Calculated properties

BiSb3S2Te4 (Cm), (010) surface plane, t_film = 8.3 Å
functional: HSE03
computed Eg (direct): 1.375 eV

TiSb2 (I4/mcm), point defect Mo(Ti), 1 of 8 replaced
functional: WC
density of states within about 0.4 eV of the Fermi energy: 0.541 states/eV per atom

Sn2SSeTe2 (P3m1)
functional: LDA
elastic stiffness constant C33: 36.33 GPa
elastic stiffness constant C44: 8.33 GPa
νH: 0.340

ZrTiO4 (P2/c), (001) surface, 7.6 Å film
functional: LDA
computed energy gap: 2.37 eV
expt.: bulk ZrTiO4 (alloy, Pbcn): band gap 3.65 eV (diffuse reflectance at room temperature)

ZrTaS4 (P2/m)
functional: PBE+D3(BJ)
ΔEf: -1.38 eV/atom

Ga2AsSb (P3m1), P substituting for As (site 3 of 3), 1 in 9
functional: PET-OMAD-S (machine-learned potential)
ΔE_sub: -0.01 eV

Ba2AlTaO6 (P4/mmm), point defect Pb(Al), 1 of 4 replaced
functional: r²SCAN+rVV10
M_tot per cell: 1 μB
highest spin moment of any atom: 0.249 μB

2H-MoS2 (P63/mmc), neutral S vacancy, under +1% of biaxial strain in the (0001) plane, 24-atom cell, Mo-rich
functional: MACE-MPA-0+D3(BJ) (machine-learned potential)
E_form: 1.58 eV

KNaGeF6 (F-43m)
functional: revPBE+D3(BJ)
remark: doubtful: it includes the strain energy of another functional's geometry
ΔEf: -2.63 eV/atom

LiNbO2 (Cmcm), point defect N(O), 25% N doping, -1% biaxial strain in the (11-20) plane
functional: PW91
remark: doubtful
M_tot per cell: 0.162 μB
highest spin moment of any atom: 0.068 μB

ZrO2 (P42/nmc), neutral Zr interstitial, under -1.2% of biaxial strain in the (001) plane, 24-atom cell
functional: PBEsol
maximum host-atom displacement Δr_max: 0.208 Å

bcc Au, point defect In(Au), 1 of 32 replaced
functional: PBE
remark: doubtful
density of states within about 0.4 eV of the Fermi energy: 0.311 states/eV per atom